Calculated properties

Calculations on LiBiF₆ (lithium hexafluorobismuthate) [P312] with DFT (LDA) yield a cell volume per atom of 11.9 Å^3/atom. As measured, LiBiF6 (R-3) has a volume of 13.55 Å³/atom (diffraction).
With BEEF-vdW, we obtain for VTe₂ (vanadium ditelluride) [P3̄m1] (remark: doubtful: it relaxed to a cell whose proportions differ from the given one's by over 8%) a cell volume per atom of 27.4 Å^3/atom. In experiments on VTe2 (C2/m), the volume is 24.47 Å³/atom (diffraction).
With DFT-PBEsol, we obtain for Hf3GeO8 [I-42m] a cell volume per atom of 10.7 Å^3/atom.
With revTPSS, we obtain for Sc₂SnTe [R3m] a cell volume per atom of 25.5 Å^3/atom.
With DFT-r2SCAN, we obtain for RbInSe [Cmcm] (+1% axial strain in the [010] direction) a cell volume per atom of 34.1 Å^3/atom.
With DFT-r2SCAN, we obtain for SnGe₇Si₄ [P1] (ε_biax = -0.8% in the (001) plane) a cell volume per atom of 22.4 Å^3/atom.
Calculations on TiPtS₂Se₂ [C2/m] with rVV10 yield a cell volume per atom of 21.5 Å^3/atom.
Calculations on BeCdPo₂ [Pmn2₁] with DFT-PBEsol yield a cell volume per atom of 30.3 Å^3/atom.